1. NiCoFe2 in P4/mmm: r2SCAN meta-GGA DOS(E_F) 1.009 states/eV per atom, mean Fermi velocity ⟨v_F⟩ 2.965 10⁵ m/s, spin polarisation near the Fermi level -72.76 %, largest atomic spin magnetic moment 3.042 μB
2. wurtzite indium(III) antimonide in P63mc: BLYP (remark: doubtful) Voigt–Reuss–Hill shear modulus 16.84 GPa, Hill-averaged Young's modulus 42.29 GPa, elastic stiffness constant C11 52.49 GPa, elastic stiffness constant C12 20.63 GPa, elastic stiffness constant C13 12.38 GPa, elastic stiffness constant C33 63.87 GPa; vs measured: InSb (F-43m): shear modulus = 22.1 GPa (isotropic average of measured elastic constants); InSb (zincblende, F-43m): Young's modulus = 61.9 GPa (isotropic polycrystal average)
3. sulphur in R-3m: PBE+D4 density of states within about 0.2 eV of the Fermi energy 0.443 states/eV per atom, mean Fermi velocity ⟨v_F⟩ 14.97 10⁵ m/s, energy relative to the Pm-3m phase -3.46 meV atom⁻¹
4. Fe2CoPdB4 in Pm: DFT (PBEsol) formation energy from the elements -0.32 eV per atom
5. cobalt difluoride in P42/mnm, shear strain of +4.5% between the [100] and [001] directions: DFT (PBEsol) magnetic moment 1.00 μB per atom
6. Al4ZnMnTe8 in C2: MACE-MPA-0 (machine-learned potential) (remark: without LO-TO splitting) top zone-centre optical mode 320 1/cm
7. ordered GaP0.75Sb0.25 in Amm2: PBE+D3 (remark: doubtful: the gap is so narrow that the bands may be crossed or inverted) theoretical min. direct gap 0.126 eV
8. RuTi in P4/nmm: PET-OMat-S (machine-learned potential) lowest zone-centre optic mode frequency (negative when imaginary) 74.87 1/cm
9. ScBiSeTe2, two-dimensional (2D) nanosheet, uniaxial strain of +2.4% parallel to the shortest primitive vector: DFT (PBE) valence band maximum below the vacuum level 5.41 eV
10. Li3AgSe2 in R-3m: DFT (PBE) hole effective mass m_h* harmonically averaged over directions 0.595 m0
11. barium titanium oxide in P4mm, at the lattice parameters of PbTiO3: GW (G0W0 from PBEsol) theoretical bandgap 3.74 eV; vs measured: unstrained BaTiO3 (perovskite, P4mm): band gap = 3.3 eV (approximate)
12. rock-salt chromium mononitride: DFT-LDA (remark: not the ground state) density of states within about 0.2 eV of the Fermi energy 0.963 states/eV per atom, mean Fermi velocity ⟨v_F⟩ 3.027 10⁵ m/s, spin polarisation near the Fermi level 28.50 %, largest atomic spin magnetic moment 1.352 μB, Voigt–Reuss–Hill shear modulus 112.3 GPa, Hill-averaged Young's modulus 302.2 GPa; vs measured: ordered moment = 2.4 μB (for Cr, in the orthorhombic phase below the Néel point, by neutron diffraction), Young's modulus = 400 GPa (298 K)
13. Al7Au3La in R-3c: MACE-MPA-0 (machine-learned potential) volume per atom 18.8 Å³ per atom
14. SiC in P21: DFT (PBEsol) Voigt–Reuss–Hill shear modulus 88.76 GPa, Hill-averaged Young's modulus 220.3 GPa, Poisson's ratio (Voigt–Reuss–Hill average) 0.241, longitudinal sound velocity v_l (polycrystalline) 9.003 km s⁻¹, polycrystalline transverse sound velocity 5.257 km s⁻¹, Debye temperature Θ_D from the average sound velocity 796.1 K; vs measured: SiC (3C, F-43m): Debye temperature = 1200 K (300 K); SiC (phase not stated): Young's modulus = 450 GPa (approximate), longitudinal speed of sound = 12099 m/s (ceramic), transverse speed of sound = 7.2 km/s (ceramic, armour-grade tile, density 3.155 g/cm3, ultrasonic); SiC (α, P63mc): shear modulus = 171 GPa, Poisson's ratio = 0.19 (ceramic)
15. NiPt2Fe in Cmmm: r2SCAN meta-GGA theoretical bandgap 0.00 eV
16. Ga4NAs3 in Cmmm: DFT-LDA volume per atom 16.3 Å³ per atom
17. Ni2IrFe in Pmm2: MACE-MPA-0 (machine-learned potential) Voigt–Reuss–Hill shear modulus 113.2 GPa, Hill-averaged Young's modulus 292.0 GPa
18. ordered Hf0.4Zr0.4Ti0.2N in Immm, -1% equibiaxial strain in (010): PET-OMat-S (machine-learned potential) strain energy 4.087 meV atom⁻¹, average in-plane stress (tensile positive) -5.820 GPa
19. GeSi11 in Pmm2: MACE-MPA-0 (machine-learned potential) (remark: without LO-TO splitting) top zone-centre optical mode 418 1/cm
20. NiIrSi in F-43m: DFT (PBE) volume per atom 14.2 Å³ per atom
21. In2Al4NAs5 in P3m1: PET-MAD-S 1.6 (machine-learned potential) elastic stiffness constant C44 30.26 GPa
22. Sc2La3N5 in C2/m, pressurized to 3 GPa: DFT (PBEsol) a 11.72 Å, lattice constant b 3.441 Å, unit-cell parameter c 8.539 Å, calculated density 6.397 g/cc, average nearest-neighbor distance ⟨d_NN⟩ 2.330 Å, shortest Sc–X distance (X in the first shell) 2.214 Å
23. ordered Sn0.75Ge0.25O2 in C2/m, [010] axis strained uniaxially by -1.6%: PBE0@PBE theoretical bandgap 3.55 eV
24. molybdenum trisulphide, two-dimensional (2D) nanosheet, biaxially strained in plane by +1%: DFT (PBEsol) strain energy 0.596 meV atom⁻¹, mean normal membrane stress (tension positive) 0.320 N/m